Rh2Ni3 (Immm), -1% biaxial strain in the (100) plane | r²SCAN | maximum distance from Ni to its first-shell neighbors: 2.627 Å | perpendicular strain ε$_{⊥}$ along the (100) normal: 0.773 %
BeCd$_{4}$Se$_{3}$Te$_{2}$ (Imm2, no. 44), on the lattice of BeZn4Se3Te2 | HSE | calculated bandgap energy: 1.91 eV
Ba$_{2}$LaO$_{6}$Ru (R$\bar{3}$, no. 148), +1% uniaxial strain along [0001] | GGA-PBEsol (remark: not the ground state) | maximum site-projected spin moment: 1.668 μ_B | energy relative to the unstrained structure: 0.469 meV atom⁻¹ | applied uniaxial stress (σ > 0 for tension): 0.964 GPa; vs expt.: unstrained Ba2LaO6Ru (P-1): ordered moment = 1.96 μB (powder, for Ru, neutron diffraction)
GaMgPdY (F$\bar{4}$3m, no. 216) | r²SCAN (remark: without LO-TO splitting) | highest-frequency Γ mode without LO–TO splitting: 225 1/cm